Compound & Space group & Theory & Result & observed \\
\hline
B3ReV & Cmcm & PBE & net magnetization 0.00 Bohr magnetons per atom & - \\
CsFe2Se3 & Cmcm & r2SCAN+rVV10 & largest atom-resolved magnetic moment 3.19 Bohr magnetons; saturation magnetization 0.00 T; energy change from FM to the most stable non-FM ordering -459 meV per magnetic atom & ordered moment = 1.71 μB (for Fe, at 4 K, by neutron diffraction, on a single crystal) \\
O5Tl4W & P21 & r2SCAN & ΔH_f -1.40 eV per atom & - \\
KLu2PS2 & R-3m & r2SCAN+rVV10 & net magnetization 0.00 Bohr magnetons per atom & - \\